1. SrZn2P (No. 119), on the lattice of SrAu2P: r²SCAN calculated VBM–CBM gap 0.00 eV
2. zinc-blende MgSe (No. 216), -1.5% biaxial strain in the (001) plane: HSE calculated VBM–CBM gap 3.63 eV [measured: unstrained MgSe (zincblende, F-43m): band gap 4.0 eV]
3. SO2 (Aea2), at 1 GPa: HSE06+D3 calculated VBM–CBM gap 4.28 eV
4. TiCuZn (No. 99), on the lattice of TiRhZn: SOGGA calculated VBM–CBM gap 0.00 eV
5. Cd2ScIn3O8 (No. 166): HSE calculated VBM–CBM gap 2.96 eV
6. Ti2PdAu (No. 225), on the lattice of Sc2PdAu: HSE calculated VBM–CBM gap 0.00 eV
7. Ta2HfVN4 (P4mm): PBEsol+DMFT calculated VBM–CBM gap 0.00 eV
8. ordered In0.2Ga0.8P (No. 44): HSEsol calculated VBM–CBM gap 2.06 eV
9. ZnIn2TiO6 (No. 146): DSH calculated VBM–CBM gap 4.90 eV
10. Zr2MoAu (No. 123), +0.75% shear strain between [100] and [001]: r²SCAN+SOC calculated VBM–CBM gap 0.00 eV
11. Ru2CoAl4 (R-3m), +2% uniaxial strain along [11-20], other dimensions held: HSE calculated VBM–CBM gap 0.00 eV
12. V4GaGe (No. 123): HISS+SOC calculated VBM–CBM gap 0.00 eV
13. NaIn2GaBr4 (P2/m): GW (G₀W₀@r²SCAN) calculated VBM–CBM gap 2.45 eV
14. RbKCa2As2 (No. 99): TASK calculated VBM–CBM gap 3.24 eV
15. gamma-CsPbI3, -2.4% uniaxial strain along [100]: r²SCAN0 calculated VBM–CBM gap 4.11 eV
16. Ta2Ni4Al3Ge3 (No. 139): DFT-LDA calculated VBM–CBM gap 0.00 eV
17. 3R-MoTe2 (R3m), +3% biaxial strain in the (0001) plane, other dimensions held: TM calculated VBM–CBM gap 0.48 eV [measured: unstrained MoTe2 (2H): band gap 1.0 eV (indirect)]
18. Al2AsSb (P3m1), -3.6% biaxial strain in the (10-10) plane: WC calculated VBM–CBM gap 0.00 eV
19. Ti3Nb2Zn (No. 65), on the lattice of Ti3Mo2Zn: r²SCAN calculated VBM–CBM gap 0.00 eV
20. MgCdHg2Se4 (No. 121): GGA-PBEsol calculated VBM–CBM gap 0.19 eV
21. Be2ZnSe2Te (No. 119): HSE calculated VBM–CBM gap 2.96 eV
22. PdCu (No. 123), on the lattice of AuCu: HISS+SOC calculated VBM–CBM gap 0.00 eV [measured: unstrained PdCu (Pm-3m): band gap 0 eV (metallic, no gap)]
23. Al4SiGe3O14 (R-3m): DFT-LDA calculated VBM–CBM gap 2.77 eV
24. AuBr3 (No. 2), at 3 GPa: HSE06+D3 calculated VBM–CBM gap 1.53 eV